Relaxed structures from a DFT study of Re on Sb's site in Sb2Te3 (R-3m)

They can include metastable forms and reference structures, such as a clean host or a free molecule. Learned potentials proposed many of the starting structures, and made any amorphous part.

A periodic cell (ReSb19Te30, charge +4), relaxed in r2SCAN+rVV10:
50
Lattice="10.7161 -3.7122 0 -4.2864 2.4748 -10.3073 0 14.8487 0" pbc="T T T"
Te -2.184 6.2 -10.261
Te 2.137 6.162 -10.27
Te -0.01 9.873 -10.28
Te 4.281 9.904 -10.295
Te 6.421 6.188 -10.233
Te 0.2 2.355 -10.118
Te 2.186 13.858 -10.119
Te 4.075 2.386 -10.043
Re 2.112 1.245 -8.54
Sb 0.059 12.305 -8.386
Sb -2.168 16.128 -8.377
Sb 6.405 1.244 -8.292
Sb -0.062 4.981 -8.311
Sb 4.294 4.959 -8.289
Sb 2.17 8.617 -8.323
Sb 6.461 8.674 -8.308
Sb 4.27 12.33 -8.318
Sb -2.137 8.664 -8.244
Te 0.222 14.958 -6.97
Te 3.992 0.133 -6.916
Te 2.071 3.399 -6.932
Te -2.165 3.694 -6.598
Te 6.409 3.713 -6.595
Te 0.028 7.384 -6.589
Te 4.316 7.43 -6.612
Te 2.131 11.139 -6.636
Te -2.1 11.203 -6.607
Te 6.438 11.208 -6.619
Te 6.388 -1.214 -3.775
Te 4.291 2.475 -3.687
Te 8.567 2.475 -3.662
Te 6.472 6.195 -3.686
Te 0.007 9.852 -3.654
Te 4.31 9.907 -3.697
Te 8.621 9.937 -3.735
Te 2.174 13.593 -3.687
Te 0.067 2.514 -3.649
Te 2.154 6.19 -3.607
Sb 8.562 -2.474 -2.106
Sb 6.418 1.234 -2.057
Sb 6.431 8.616 -2.062
Sb 2.107 1.225 -1.985
Sb 0.027 12.356 -1.965
Sb 4.305 12.374 -2.005
Sb 4.282 4.926 -1.94
Sb 0.006 5.016 -1.94
Sb 8.568 4.973 -1.919
Sb 2.146 8.695 -1.937
Te 10.684 -3.684 -0.027
Te 2.14 11.163 -0.004

A periodic cell (ReSb19Te30, charge +2), relaxed in r2SCAN+rVV10 with forces of up to 0.23 eV/Å left:
50
Lattice="10.7161 -3.7122 0 -4.2864 2.4748 -10.3073 0 14.8487 0" pbc="T T T"
Te -2.183 6.213 -10.26
Te 2.128 6.179 -10.267
Te 6.434 6.19 -10.273
Te 2.127 13.857 -10.152
Te 0.18 2.362 -10.134
Te 4.06 2.392 -10.116
Re 2.115 1.243 -8.52
Sb 4.259 12.343 -8.403
Sb 0.015 12.36 -8.359
Sb -2.181 16.114 -8.422
Sb 6.389 1.261 -8.347
Sb -0.055 4.961 -8.281
Sb -2.135 8.702 -8.252
Sb 2.157 8.657 -8.294
Sb 6.443 8.678 -8.32
Sb 4.274 4.95 -8.245
Te 3.992 0.127 -6.94
Te 2.08 3.401 -6.895
Te 0.208 14.998 -6.949
Te 6.417 11.222 -6.66
Te -2.217 3.703 -6.645
Te 6.392 3.704 -6.605
Te 0.011 7.408 -6.573
Te 4.283 7.478 -6.568
Te -2.146 11.238 -6.57
Te 2.132 11.186 -6.644
Te 6.413 -1.173 -3.755
Te 8.631 9.9 -3.786
Te 0.057 2.511 -3.657
Te 4.266 2.488 -3.663
Te 6.432 6.167 -3.669
Te 0.003 9.849 -3.691
Te 4.311 9.882 -3.734
Te 2.161 13.627 -3.737
Te 8.556 2.455 -3.648
Te 2.14 6.125 -3.63
Sb 8.559 -2.459 -2.06
Sb 6.452 8.643 -2.108
Sb 4.303 12.36 -2.06
Sb 2.123 1.24 -2.018
Sb 6.415 1.259 -2.002
Sb 2.13 8.64 -1.958
Sb 0.015 12.349 -2.028
Sb 0.024 5.003 -1.926
Sb 8.572 4.959 -1.938
Sb 4.292 4.974 -1.847
Te 4.278 7.407 -0.004
Te 8.56 7.416 -0.012
Te 2.136 11.153 -0.03
Te 10.671 11.153 -0.035

A periodic cell (ReSb19Te30, charge +2, atomic moments summing to 1.7 μB), relaxed in r2SCAN+rVV10:
50
Lattice="10.7161 -3.7122 0 -4.2864 2.4748 -10.3073 0 14.8487 0" pbc="T T T"
Te -2.167 6.202 -10.264
Te 2.14 6.16 -10.288
Te 6.424 6.19 -10.254
Te -0.003 9.875 -10.29
Te 0.172 2.363 -10.136
Te 4.087 2.383 -10.136
Te 2.161 13.831 -10.136
Re 2.128 1.238 -8.544
Sb 0.041 12.339 -8.353
Sb 4.289 12.335 -8.358
Sb -2.145 16.113 -8.366
Sb 6.376 1.237 -8.308
Sb -0.065 4.95 -8.297
Sb 4.279 4.939 -8.276
Sb 2.157 8.631 -8.311
Sb -2.13 8.672 -8.256
Sb 6.458 8.685 -8.293
Te 4.008 0.111 -6.905
Te 2.083 3.41 -6.902
Te 0.226 14.959 -6.923
Te -2.19 3.716 -6.596
Te 6.406 3.717 -6.597
Te 0.007 7.397 -6.587
Te 4.288 7.442 -6.596
Te 2.136 11.15 -6.638
Te -2.123 11.211 -6.577
Te 6.412 11.198 -6.617
Te 6.425 -1.213 -3.768
Te 8.621 9.898 -3.757
Te 4.293 2.499 -3.672
Te 8.587 2.464 -3.658
Te 6.453 6.172 -3.679
Te 0.012 9.857 -3.665
Te 4.289 9.896 -3.71
Te 2.191 13.599 -3.706
Te 0.042 2.508 -3.634
Te 2.136 6.166 -3.609
Sb 6.443 8.627 -2.095
Sb 8.583 -2.477 -2.045
Sb 2.134 1.239 -2.01
Sb 6.428 1.252 -2.024
Sb 0.025 12.364 -1.992
Sb 4.314 12.383 -2.031
Sb 0.018 5.03 -1.92
Sb 4.286 4.952 -1.885
Sb 8.575 4.964 -1.922
Sb 2.143 8.684 -1.937
Te -0.01 0.022 -0.032
Te 8.572 7.421 -0.003
Te 2.135 11.161 -0.005

A periodic cell (ReSb19Te30, atomic moments summing to 1.7 μB), relaxed in r2SCAN+rVV10:
50
Lattice="10.7161 -3.7122 0 -4.2864 2.4748 -10.3073 0 14.8487 0" pbc="T T T"
Te -2.165 6.207 -10.266
Te 2.141 6.173 -10.288
Te 6.437 6.193 -10.287
Te 2.146 13.824 -10.165
Te 0.166 2.367 -10.145
Te 4.089 2.381 -10.13
Re 2.12 1.236 -8.54
Sb 4.279 12.366 -8.365
Sb -2.132 16.096 -8.373
Sb 6.382 1.243 -8.328
Sb -0.027 4.936 -8.293
Sb 4.285 4.953 -8.273
Sb 2.156 8.647 -8.318
Sb -2.121 8.672 -8.281
Sb 6.456 8.69 -8.313
Sb 0.019 12.352 -8.35
Te 4.016 0.139 -6.909
Te 2.117 3.392 -6.932
Te 0.221 14.959 -6.949
Te -2.176 3.706 -6.615
Te 6.407 3.721 -6.614
Te 0.005 7.414 -6.591
Te 4.265 7.444 -6.602
Te -2.134 11.22 -6.585
Te 2.136 11.167 -6.644
Te 6.414 11.187 -6.635
Te 6.446 -1.209 -3.738
Te 4.304 2.478 -3.652
Te 6.442 6.185 -3.657
Te 0.014 9.859 -3.668
Te 4.298 9.886 -3.691
Te 8.622 9.896 -3.726
Te 2.172 13.619 -3.695
Te 0.054 2.495 -3.616
Te 8.581 2.464 -3.645
Te 2.126 6.123 -3.621
Sb 6.436 8.659 -2.056
Sb 8.583 -2.473 -1.978
Sb 2.141 1.234 -1.998
Sb 6.43 1.248 -1.995
Sb 0.003 12.364 -1.997
Sb 4.307 12.373 -2.029
Sb 0.009 5 -1.923
Sb 4.279 4.965 -1.865
Sb 8.56 4.964 -1.919
Sb 2.118 8.652 -1.934
Te -0.002 0.011 -0.03
Te 4.291 7.4 -0.008
Te 8.574 7.427 -0.005
Te 2.148 11.141 -0.018

A periodic cell (ReSb19Te30, charge -2), relaxed in r2SCAN+rVV10 with forces of up to 0.12 eV/Å left:
50
Lattice="10.7161 -3.7122 0 -4.2864 2.4748 -10.3073 0 14.8487 0" pbc="T T T"
Te -2.154 6.227 -10.289
Te 6.43 6.218 -10.297
Te 0.185 2.369 -10.132
Te 4.086 2.376 -10.125
Te 2.173 13.841 -10.135
Re 2.107 1.235 -8.51
Sb 2.173 8.661 -8.354
Sb 4.296 12.394 -8.353
Sb 6.404 1.223 -8.306
Sb -0.002 4.945 -8.297
Sb 4.281 4.966 -8.293
Sb -2.12 8.666 -8.302
Sb 6.472 8.731 -8.337
Sb 0.011 12.368 -8.348
Sb -2.13 16.103 -8.324
Te 2.122 3.39 -6.952
Te 3.984 0.188 -6.945
Te 0.237 14.981 -6.948
Te 2.15 11.179 -6.659
Te -2.173 3.72 -6.586
Te 6.41 3.723 -6.628
Te 0.014 7.43 -6.61
Te 4.262 7.447 -6.633
Te -2.124 11.227 -6.597
Te 6.437 11.199 -6.597
Te 6.467 -1.218 -3.74
Te 4.321 2.484 -3.676
Te 0.019 9.865 -3.686
Te 4.287 9.9 -3.682
Te 8.619 9.911 -3.737
Te 2.207 13.665 -3.684
Te 0.074 2.486 -3.598
Te 8.583 2.474 -3.639
Te 2.09 6.129 -3.631
Te 6.429 6.224 -3.646
Sb 6.39 8.701 -2.053
Sb 6.433 1.24 -1.973
Sb 2.167 1.26 -1.968
Sb -0.023 12.385 -2.027
Sb 4.297 12.428 -2.005
Sb 8.594 -2.478 -1.943
Sb -0.03 4.991 -1.915
Sb 4.234 4.954 -1.879
Sb 8.527 4.987 -1.916
Sb 2.084 8.661 -1.934
Te 0.007 0.017 -0.058
Te 6.42 3.703 -0.002
Te 4.293 7.411 -0.026
Te 8.595 7.447 -0.022
Te 2.156 11.166 -0.024

A periodic cell (ReSb19Te30, charge -1, atomic moments summing to 0.9 μB), relaxed in r2SCAN+rVV10 with forces of up to 0.11 eV/Å left:
50
Lattice="10.7161 -3.7122 0 -4.2864 2.4748 -10.3073 0 14.8487 0" pbc="T T T"
Te -2.154 6.219 -10.275
Te 2.145 6.177 -10.298
Te 6.428 6.208 -10.285
Te 0.17 2.362 -10.132
Te 4.093 2.372 -10.127
Te 2.139 13.839 -10.146
Re 2.121 1.24 -8.509
Sb 4.284 12.383 -8.362
Sb 6.389 1.235 -8.307
Sb -0.038 4.938 -8.297
Sb 4.279 4.947 -8.269
Sb -2.125 8.678 -8.288
Sb 2.156 8.657 -8.337
Sb 6.456 8.712 -8.321
Sb 0.009 12.359 -8.343
Sb -2.138 16.094 -8.331
Te 0.229 14.98 -6.968
Te 3.996 0.158 -6.925
Te 2.107 3.395 -6.929
Te 2.136 11.175 -6.651
Te -2.175 3.708 -6.585
Te 6.408 3.723 -6.609
Te 0 7.421 -6.602
Te 4.253 7.443 -6.615
Te -2.139 11.223 -6.583
Te 6.406 11.194 -6.614
Te 6.462 -1.198 -3.734
Te 4.311 2.485 -3.66
Te 6.436 6.204 -3.657
Te 0.017 9.873 -3.675
Te 4.284 9.904 -3.689
Te 8.619 9.904 -3.73
Te 2.196 13.656 -3.694
Te 0.052 2.5 -3.6
Te 8.578 2.473 -3.639
Te 2.106 6.125 -3.615
Sb 6.419 8.683 -2.07
Sb 6.432 1.243 -1.962
Sb 2.16 1.25 -1.981
Sb 0.001 12.384 -2.013
Sb 4.311 12.413 -2.027
Sb 8.61 -2.467 -1.938
Sb -0.026 5.003 -1.914
Sb 4.254 4.962 -1.86
Sb 8.541 4.979 -1.919
Sb 2.103 8.665 -1.929
Te 0 0.024 -0.046
Te 4.29 7.413 -0.013
Te 8.581 7.44 -0.014
Te 2.143 11.158 -0.015

A periodic cell (ReSb19Te30, charge +1, atomic moments summing to 0.9 μB), relaxed in r2SCAN+rVV10 with forces of up to 0.10 eV/Å left:
50
Lattice="10.7161 -3.7122 0 -4.2864 2.4748 -10.3073 0 14.8487 0" pbc="T T T"
Te -2.171 6.211 -10.269
Te 2.138 6.171 -10.292
Te 6.427 6.2 -10.277
Te 0.173 2.369 -10.129
Te 4.07 2.388 -10.131
Te 2.138 13.849 -10.144
Re 2.108 1.239 -8.513
Sb 4.273 12.348 -8.38
Sb 0.021 12.355 -8.362
Sb -2.144 16.111 -8.383
Sb 6.37 1.25 -8.336
Sb -0.074 4.952 -8.283
Sb 4.277 4.963 -8.251
Sb 2.149 8.645 -8.313
Sb -2.139 8.691 -8.271
Sb 6.447 8.693 -8.308
Te 4.009 0.13 -6.927
Te 2.1 3.402 -6.947
Te 0.214 14.962 -6.938
Te -2.195 3.712 -6.608
Te 6.395 3.724 -6.604
Te -0.003 7.409 -6.589
Te 4.266 7.461 -6.582
Te -2.138 11.23 -6.577
Te 2.127 11.164 -6.648
Te 6.401 11.207 -6.636
Te 6.436 -1.196 -3.75
Te 8.62 9.892 -3.766
Te 4.288 2.487 -3.684
Te 8.579 2.463 -3.656
Te 6.434 6.183 -3.67
Te 0.01 9.854 -3.683
Te 4.283 9.896 -3.712
Te 2.18 13.619 -3.719
Te 0.042 2.515 -3.631
Te 2.128 6.136 -3.624
Sb 6.443 8.66 -2.099
Sb 8.583 -2.461 -2.006
Sb 2.141 1.242 -2.029
Sb 6.424 1.261 -2.014
Sb 0.01 12.364 -2.024
Sb 4.313 12.38 -2.039
Sb 0.012 5.019 -1.916
Sb 4.284 4.971 -1.866
Sb 8.561 4.967 -1.927
Sb 2.124 8.655 -1.945
Te -0.015 0.021 -0.042
Te 4.282 7.397 -0.009
Te 8.566 7.427 -0.015
Te 2.131 11.15 -0.019

A periodic cell (ReSb19Te30, charge +1, atomic moments summing to 2.4 μB), relaxed in r2SCAN+rVV10:
50
Lattice="10.7161 -3.7122 0 -4.2864 2.4748 -10.3073 0 14.8487 0" pbc="T T T"
Te -2.171 6.205 -10.272
Te 2.13 6.173 -10.297
Te 6.417 6.191 -10.272
Te -0.012 9.89 -10.3
Te 0.158 2.375 -10.164
Te 2.149 13.818 -10.178
Te 4.084 2.386 -10.145
Re 2.117 1.228 -8.579
Sb 0.03 12.354 -8.362
Sb 4.279 12.362 -8.368
Sb -2.151 16.113 -8.377
Sb 6.377 1.244 -8.321
Sb -0.044 4.95 -8.316
Sb 4.277 4.946 -8.303
Sb 2.151 8.644 -8.327
Sb -2.127 8.669 -8.276
Sb 6.449 8.693 -8.314
Te 4.003 0.136 -6.906
Te 2.089 3.407 -6.92
Te 0.206 14.972 -6.936
Te -2.192 3.72 -6.616
Te 6.399 3.722 -6.618
Te 0.004 7.41 -6.602
Te 4.273 7.441 -6.623
Te -2.132 11.215 -6.6
Te 2.129 11.159 -6.65
Te 6.406 11.195 -6.637
Te 6.415 -1.206 -3.766
Te 4.292 2.503 -3.656
Te 8.58 2.47 -3.658
Te 6.444 6.184 -3.671
Te 0.002 9.865 -3.663
Te 4.277 9.894 -3.706
Te 8.603 9.917 -3.739
Te 2.161 13.613 -3.702
Te 0.036 2.501 -3.634
Te 2.129 6.161 -3.62
Sb 6.423 8.639 -2.075
Sb 8.565 -2.471 -2.035
Sb 2.115 1.242 -1.999
Sb 6.417 1.255 -2.012
Sb 0 12.37 -1.989
Sb 4.287 12.386 -2.039
Sb 0.008 5.025 -1.934
Sb 4.269 4.954 -1.887
Sb 8.562 4.966 -1.921
Sb 2.122 8.689 -1.937
Te -0.017 0.023 -0.039
Te 8.561 7.432 -0.01
Te 2.13 11.164 -0.023

A periodic cell (ReSb19Te30, charge +3, atomic moments summing to 1 μB), relaxed in r2SCAN+rVV10 with forces of up to 0.12 eV/Å left:
50
Lattice="10.7161 -3.7122 0 -4.2864 2.4748 -10.3073 0 14.8487 0" pbc="T T T"
Te -2.181 6.207 -10.261
Te 2.13 6.161 -10.265
Te -0.011 9.872 -10.29
Te 4.282 9.895 -10.299
Te 6.43 6.184 -10.247
Te 0.199 2.356 -10.118
Te 4.085 2.385 -10.098
Te 2.162 13.829 -10.149
Re 2.14 1.233 -8.541
Sb 0.043 12.339 -8.357
Sb 4.276 12.342 -8.358
Sb -2.166 16.114 -8.383
Sb 6.393 1.255 -8.312
Sb -0.061 4.968 -8.299
Sb 4.274 4.952 -8.267
Sb 2.161 8.629 -8.313
Sb 6.458 8.668 -8.303
Sb -2.137 8.687 -8.248
Te 4.008 0.119 -6.903
Te 2.067 3.408 -6.91
Te 0.212 14.979 -6.945
Te -2.186 3.701 -6.618
Te 6.397 3.71 -6.6
Te 0.019 7.397 -6.586
Te 4.302 7.46 -6.588
Te -2.126 11.216 -6.578
Te 2.146 11.153 -6.641
Te 6.43 11.201 -6.632
Te 6.419 -1.201 -3.763
Te 8.631 9.906 -3.753
Te 4.288 2.487 -3.66
Te 8.574 2.47 -3.659
Te 6.456 6.179 -3.673
Te 0.001 9.856 -3.659
Te 4.312 9.886 -3.714
Te 2.168 13.604 -3.698
Te 0.055 2.509 -3.642
Te 2.155 6.152 -3.614
Sb 8.569 -2.482 -2.064
Sb 6.448 8.626 -2.082
Sb 2.115 1.232 -1.995
Sb 6.424 1.24 -2.039
Sb 0.029 12.357 -1.976
Sb 4.311 12.363 -2.033
Sb 0.024 5.02 -1.937
Sb 4.295 4.957 -1.884
Sb 8.574 4.964 -1.925
Sb 2.144 8.67 -1.941
Te 10.692 -3.691 -0.032
Te 2.152 11.156 -0.013

A periodic cell (ReSb37Te57, charge +2), relaxed in r2SCAN+rVV10:
95
Lattice="-4.2864 9.8991 -10.3073 -15.0026 3.7122 0 -4.2864 12.3739 10.3073" pbc="T T T"
Te -19.286 13.614 -10.296
Sb -8.573 12.355 -8.351
Sb -17.153 12.379 -8.326
Sb -12.882 12.357 -8.337
Te -4.266 7.423 -6.652
Te -14.98 11.142 -6.656
Te -10.707 11.127 -6.654
Te -6.416 11.138 -6.66
Te -8.557 14.848 -6.667
Te -12.835 14.854 -6.655
Te -17.156 14.864 -6.649
Te -12.842 17.329 -3.698
Te -10.707 6.2 -3.633
Te -6.424 6.226 -3.616
Te -17.117 9.945 -3.648
Te -12.82 9.892 -3.621
Te -8.528 9.892 -3.614
Te -4.305 9.904 -3.617
Te -15.014 13.598 -3.642
Te -10.689 13.609 -3.608
Te -6.378 13.614 -3.626
Te -17.188 17.337 -3.647
Te -8.549 17.322 -3.629
Sb -4.284 4.911 -2.005
Sb -12.837 4.968 -1.959
Sb -17.12 12.373 -1.999
Sb -8.587 12.41 -2.007
Sb -19.287 16.116 -1.957
Sb -14.968 16.119 -2.013
Sb -12.835 19.821 -1.972
Sb -8.55 19.823 -1.971
Sb -8.571 4.968 -1.925
Sb -14.962 8.662 -1.949
Sb -10.696 8.655 -1.927
Sb -6.435 8.67 -1.916
Sb -12.833 12.334 -1.888
Sb -10.668 16.112 -1.89
Sb -6.4 16.144 -1.934
Sb -17.165 19.835 -1.933
Te -10.709 3.732 0.022
Te -6.409 3.735 0.009
Te -2.141 3.703 -0.009
Te -12.848 7.436 0.01
Te -8.566 7.43 0.033
Te -14.988 11.137 0.012
Te -10.698 11.155 0.014
Te -12.85 14.86 0.002
Te -8.573 14.857 0.007
Te -19.289 18.571 0.015
Te -15.002 18.573 0.009
Te -10.713 18.566 0.016
Te -21.434 22.284 0.019
Te -17.146 22.289 0.007
Te -12.863 22.265 0.018
Te -4.275 7.68 0.212
Te -6.21 11.017 0.215
Te -17.342 14.731 0.166
Re -4.263 9.906 1.716
Sb -15.025 6.184 1.957
Sb -10.739 6.182 1.982
Sb -6.433 6.165 1.974
Sb -17.158 9.885 1.969
Sb -12.874 9.892 1.972
Sb -8.584 9.891 1.99
Sb -14.986 13.622 1.959
Sb -10.721 13.626 1.968
Sb -6.43 13.597 1.994
Sb -17.123 17.337 1.951
Sb -12.852 17.335 1.969
Sb -8.583 17.31 1.976
Sb -19.311 21.019 1.978
Sb -14.991 21.039 1.981
Sb -10.716 21.029 1.982
Te -6.157 8.813 3.394
Te -17.398 12.529 3.351
Te -19.27 15.769 3.367
Te -15.012 8.698 3.646
Te -12.901 12.386 3.649
Te -8.569 12.38 3.65
Te -15.009 16.086 3.63
Te -10.695 8.677 3.668
Te -10.72 16.098 3.664
Te -6.406 16.069 3.67
Te -17.163 19.74 3.653
Te -12.852 19.804 3.662
Te -6.422 11.143 6.653
Te -15.009 11.188 6.681
Te -10.731 11.15 6.673
Te -17.156 14.87 6.664
Te -12.86 14.881 6.683
Te -8.579 14.884 6.683
Te -19.293 18.562 6.673
Sb -14.996 13.649 8.359
Sb -10.742 13.612 8.39
Sb -6.387 13.636 8.385

A periodic cell (ReSb37Te57, atomic moments summing to 1.7 μB), relaxed in r2SCAN+rVV10:
95
Lattice="-4.2864 9.8991 -10.3073 -15.0026 3.7122 0 -4.2864 12.3739 10.3073" pbc="T T T"
Te -4.292 9.898 -10.301
Sb -17.157 12.363 -8.331
Sb -12.88 12.363 -8.346
Sb -8.594 12.35 -8.347
Te -4.286 7.413 -6.657
Te -14.998 11.135 -6.657
Te -10.719 11.122 -6.659
Te -6.439 11.128 -6.664
Te -17.153 14.843 -6.653
Te -12.848 14.845 -6.662
Te -8.573 14.838 -6.661
Te -12.856 17.313 -3.705
Te -10.71 6.189 -3.637
Te -6.425 6.213 -3.614
Te -17.145 9.91 -3.643
Te -12.846 9.896 -3.621
Te -8.552 9.891 -3.614
Te -4.301 9.9 -3.636
Te -15.011 13.593 -3.623
Te -10.699 13.595 -3.613
Te -6.423 13.61 -3.629
Te -17.178 17.309 -3.625
Te -8.581 17.315 -3.629
Sb -4.279 4.931 -1.99
Sb -12.851 4.952 -1.967
Sb -17.134 12.365 -1.973
Sb -8.595 12.398 -2.004
Sb -19.296 16.095 -1.953
Sb -14.975 16.095 -1.996
Sb -12.865 19.808 -1.963
Sb -8.579 19.806 -1.97
Sb -8.566 4.954 -1.936
Sb -14.98 8.656 -1.948
Sb -10.704 8.656 -1.932
Sb -6.419 8.672 -1.917
Sb -12.854 12.337 -1.884
Sb -10.697 16.092 -1.899
Sb -6.426 16.112 -1.934
Sb -17.154 19.814 -1.944
Te -10.717 3.714 0.013
Te -6.431 3.707 -0.001
Te -2.149 3.699 -0.003
Te -12.86 7.417 0.004
Te -8.57 7.419 0.017
Te -15.007 11.123 0
Te -10.715 11.137 0.011
Te -12.861 14.842 0.01
Te -8.589 14.843 0.007
Te -19.299 18.559 0.006
Te -15.012 18.565 -0.002
Te -10.722 18.556 0.009
Te -21.443 22.273 0.01
Te -17.158 22.269 0.002
Te -12.869 22.256 0.007
Te -4.289 7.648 0.191
Te -6.239 11.017 0.201
Te -17.328 14.741 0.152
Re -4.282 9.893 1.757
Sb -15.026 6.179 1.965
Sb -10.728 6.18 1.973
Sb -6.436 6.172 1.966
Sb -17.178 9.884 1.973
Sb -12.877 9.884 1.978
Sb -8.58 9.888 1.976
Sb -15.022 13.591 1.979
Sb -10.744 13.603 1.975
Sb -6.44 13.581 1.98
Sb -17.168 17.313 1.961
Sb -12.887 17.309 1.956
Sb -8.596 17.298 1.971
Sb -19.329 21.006 1.98
Sb -15.032 21.011 1.968
Sb -10.738 21.016 1.97
Te -6.18 8.791 3.424
Te -17.406 12.501 3.388
Te -19.293 15.784 3.39
Te -15.02 16.073 3.636
Te -12.871 19.785 3.647
Te -15.014 8.68 3.655
Te -10.711 8.655 3.654
Te -12.886 12.357 3.668
Te -8.578 12.373 3.653
Te -10.734 16.087 3.654
Te -6.419 16.064 3.668
Te -17.174 19.768 3.662
Te -10.727 11.145 6.67
Te -15.029 11.155 6.68
Te -6.444 11.15 6.674
Te -17.162 14.845 6.655
Te -12.867 14.858 6.673
Te -8.587 14.89 6.691
Te -19.298 18.545 6.673
Sb -15.01 13.627 8.352
Sb -10.745 13.618 8.388
Sb -6.407 13.631 8.396

A periodic cell (ReSb37Te57, charge -2), relaxed in r2SCAN+rVV10:
95
Lattice="-4.2864 9.8991 -10.3073 -15.0026 3.7122 0 -4.2864 12.3739 10.3073" pbc="T T T"
Te -4.288 9.9 -10.294
Sb -8.591 12.35 -8.351
Sb -12.865 12.366 -8.354
Sb -17.143 12.372 -8.327
Te -4.294 7.407 -6.654
Te -10.709 11.125 -6.659
Te -6.448 11.127 -6.657
Te -14.994 11.147 -6.648
Te -17.15 14.841 -6.642
Te -12.851 14.844 -6.634
Te -8.574 14.845 -6.641
Te -12.864 17.291 -3.684
Te -10.7 6.188 -3.627
Te -6.412 6.214 -3.584
Te -17.153 9.921 -3.619
Te -12.852 9.903 -3.618
Te -8.534 9.901 -3.578
Te -4.288 9.912 -3.591
Te -15.029 13.588 -3.589
Te -10.657 13.565 -3.595
Te -6.426 13.603 -3.599
Te -17.191 17.304 -3.597
Te -8.596 17.325 -3.636
Sb -12.854 4.949 -1.966
Sb -8.556 12.386 -1.954
Sb -14.997 16.065 -1.962
Sb -17.137 19.804 -1.959
Sb -12.906 19.787 -1.97
Sb -8.614 19.796 -1.991
Sb -8.539 4.97 -1.936
Sb -4.253 4.985 -1.947
Sb -14.975 8.674 -1.949
Sb -10.681 8.665 -1.924
Sb -6.385 8.695 -1.856
Sb -12.829 12.344 -1.87
Sb -17.14 12.391 -1.898
Sb -19.287 16.073 -1.882
Sb -10.712 16.052 -1.885
Sb -6.429 16.101 -1.931
Te -10.715 3.711 0.021
Te -6.434 3.703 0
Te -2.137 3.692 0
Te -12.856 7.41 0.011
Te -8.571 7.419 0.022
Te -14.994 11.122 0.015
Te -10.724 11.129 0.013
Te -12.85 14.842 0.004
Te -8.586 14.848 0.017
Te -19.298 18.573 0.017
Te -15.005 18.575 -0.013
Te -10.72 18.556 0.007
Te -21.438 22.284 0.014
Te -17.153 22.27 0.007
Te -12.862 22.257 0.007
Te -4.297 7.654 0.24
Te -6.217 10.998 0.245
Te -17.33 14.742 0.199
Re -4.268 9.892 1.87
Sb -15.017 6.175 1.976
Sb -10.709 6.179 1.974
Sb -6.442 6.176 2.025
Sb -17.158 9.888 2.013
Sb -12.864 9.882 1.987
Sb -8.575 9.887 2.025
Sb -15.013 13.579 2.031
Sb -10.737 13.602 1.971
Sb -6.426 13.593 2.025
Sb -17.178 17.335 2.011
Sb -12.891 17.31 1.953
Sb -8.594 17.306 1.965
Sb -19.324 21.023 1.966
Sb -15.036 21.011 1.956
Sb -10.738 21.015 1.965
Te -6.135 8.811 3.423
Te -17.405 12.51 3.404
Te -19.275 15.766 3.399
Te -10.735 16.082 3.646
Te -12.873 19.774 3.643
Te -10.695 8.645 3.676
Te -14.995 8.679 3.682
Te -12.867 12.348 3.688
Te -8.573 12.369 3.677
Te -15.024 16.073 3.653
Te -6.415 16.074 3.68
Te -17.173 19.789 3.676
Te -17.154 14.838 6.647
Te -15.036 11.148 6.679
Te -10.732 11.155 6.665
Te -6.452 11.151 6.665
Te -12.859 14.856 6.671
Te -8.571 14.921 6.717
Te -19.28 18.544 6.673
Sb -15.013 13.62 8.33
Sb -6.408 13.646 8.405
Sb -10.724 13.67 8.392
